compound  symmetry  theory  mean atomic volume [Å^3/atom]  lab value
LuO6SbSr2  Fm-3m  r2SCAN  13.9  -
BaHSn  Cmcm  r2SCAN+rVV10  26.8  -
AgBa2F6  I4/mmm  r2SCAN+rVV10  15.8  -
ReSbTaTc  P4/nmm  r2SCAN+rVV10  16.2  -
In4LaPd  Cmcm  r2SCAN  24.1  -
TiMoO2(PO4)2  P4/n  r2SCAN+rVV10  11.3  -
Li4P2S6  P-31m  r2SCAN  17.6  Li4P2S6 (P321): volume 17.53 Å³/atom (298 K, diffraction)
NaS2Zr  P-3m1  r2SCAN  20.1  -
In5Sb  Cmmm  r2SCAN+rVV10  27.1  -
SnTe4ThTl2  C2/m  r2SCAN+rVV10  35.8  -
ClLaO4Pb3  I4mm  r2SCAN+rVV10  19.9  -
CaHIO  C2/m  r2SCAN+rVV10  20.6  -
HLiS  P4/nmm  r2SCAN+rVV10  16.1  HLiS (Ama2): volume 15.90 Å³/atom (diffraction)
Ruddlesden–Popper Nd2O5S2Ti2  -  HSE06  15.5  -
Ag2BeCl6  C222  r2SCAN+rVV10  22.2  -
LaPdH3  Pm-3m  r2SCAN  11.3  -